Simulation summary

Q: What does HSEsol give for the (11-20) surface of Sn2SeTe (R-3m) (8.7 Å film)?
A: The electron affinity (EA) is 3.90 eV.

Q: What does PBEsol give for a (100)-oriented InN₄Sc₂Y surface (#119) (9.3 Å thick film)?
A: The electron affinity (EA) is 2.77 eV.

Task: estimate the HSEsol result for a 2D sheet of Ga₂SeTe (remark: doubtful).
Answer: electron affinity (EA) 3.68 eV

Q: What does PBE give for the (010) surface of GaAlSb2 (Cm) (11.0 Å film)?
A: The electron affinity (EA) is 4.07 eV.

Task: estimate the HSE06@PBE result for a sheet of β-InSe (P63/mmc) (2 layers).
Answer: electron affinity (EA) 4.32 eV
Measurements on InSe (layered, R3m) find an electron affinity of 4.45 eV (few layers).

Q: What does PBE give for a 2D sheet of Ga₆S₃Se₂Te (remark: doubtful)?
A: The electron affinity (EA) is 4.29 eV.

Q: What does PBEsol give for a (112̄0)-oriented Pb₄Se₄SnTe surface (#160) (8.7 Å thick film)?
A: The electron affinity (EA) is 3.82 eV.

Task: estimate the PBE result for the (100) surface of BiVO4 (P4/nbm) (5.6 Å film).
Answer: electron affinity (EA) 5.18 eV

Q: What does MS2 give for a (101̄0)-oriented AlN₃Sc₂ surface (#164) (13.4 Å thick film)?
A: The electron affinity (EA) is 2.94 eV.

Q: What does PBE give for a (010)-oriented Ge₂STe surface (#8) (10.1 Å thick film)?
A: The electron affinity (EA) is 4.11 eV.

Task: estimate the PBE0@PBE result for a (101̄0)-oriented layered hexagonal AlN surface (17.2 Å thick film).
Answer: electron affinity (EA) 2.00 eV
Experimentally, AlN (P63mc) has an electron affinity of 1.9 eV.

Task: estimate the LDA result for a (001)-oriented α-cristobalite O₂Si surface (12.4 Å thick film).
Answer: electron affinity (EA) 4.79 eV
Measurements on O2Si (phase not stated) find an electron affinity of 0.9 eV.

Task: estimate the PBEsol result for a 2D sheet of PS₃Sn (#148) (1-layer-thick film).
Answer: electron affinity (EA) 4.18 eV

Q: What does PBE give for a (100)-oriented matlockite-type BaClF surface (#129) (4.4 Å thick film)?
A: The electron affinity (EA) is 1.82 eV.

Q: What does r2SCAN give for a (110)-oriented NNaO₂ surface (#44) (5.9 Å thick film)?
A: The electron affinity (EA) is 2.97 eV.

Q: What does PBE+D3(BJ) give for the (100) surface of InAl2P2As (Imm2) (8.0 Å film)?
A: The electron affinity (EA) is 4.13 eV.

Task: estimate the LDA result for a 2D sheet of GaInSeTe (#8) (thickness of 2 layers).
Answer: electron affinity (EA) 4.63 eV

Task: estimate the LDA result for a 2D sheet of rhombohedral Bi₂Se₃ (thickness of 2 layers).
Answer: electron affinity (EA) 5.25 eV

Task: estimate the LDA result for the (11-20) surface of In3Ga2P4As (R3m) (6.2 Å film).
Answer: electron affinity (EA) 4.74 eV

Task: estimate the HSE06+D3(BJ) result for a (110)-oriented MgO surface (#216) (6.5 Å thick film).
Answer: electron affinity (EA) 2.29 eV
When MgO (Fm-3m) is measured, the electron affinity is 1 eV.

Q: What does PW91 give for a (112̄0)-oriented AlBN₂ surface (#160) (8.5 Å thick film)?
A: The electron affinity (EA) is 2.64 eV.

Task: estimate the rev-vdW-DF2 result for a (101)-oriented TlSe-type InTe surface (5.5 Å thick film).
Answer: electron affinity (EA) 4.37 eV

Task: estimate the PBEsol result for a (112̄0)-oriented AlAs₂Ga surface (#156) (6.0 Å thick film).
Answer: electron affinity (EA) 4.59 eV

Task: estimate the PBE result for the (100) surface of rutile TiO2 (P42/mnm) (9.3 Å film).
Answer: electron affinity (EA) 5.23 eV
In the lab, TiO2 (rutile, P42/mnm) shows an electron affinity of 3.9 eV (approximate).

Task: estimate the LDA result for a (112̄0)-oriented AlO₆ScY₂ surface (#187) (7.0 Å thick film).
Answer: electron affinity (EA) 2.30 eV

Task: estimate the HSE06@PBE result for a (110)-oriented AlO₄Ta surface (#109) (9.2 Å thick film).
Answer: electron affinity (EA) 4.23 eV

Task: estimate the PBEsol result for the (110) surface of zinc-blende BP (F-43m) (16.0 Å film).
Answer: electron affinity (EA) 5.20 eV

Task: estimate the r2SCAN result for the (001) surface of rock-salt NaBr (Fm-3m) (11.9 Å film).
Answer: electron affinity (EA) 1.57 eV
In experiments on NaBr (Fm-3m), the electron affinity is 0.4 eV (experimental parameter quoted from the review by Poole et al.).

Task: estimate the PBEsol result for a (010)-oriented Al₂GaSb₃ surface (#44) (13.1 Å thick film).
Answer: electron affinity (EA) 4.20 eV

Q: What does PBE+D3(BJ) give for a 2D sheet of MgSbSe₃ (#148) (thickness of 3 layers)?
A: The electron affinity (EA) is 4.95 eV.

Task: estimate the PBEsol result for a (110)-oriented InKS₂ surface (#122) (7.6 Å thick film).
Answer: electron affinity (EA) 2.92 eV

Task: estimate the PBEsol+D3(BJ) result for a (110)-oriented fluorite-type BaCl₂ surface (15.5 Å thick film).
Answer: electron affinity (EA) 0.57 eV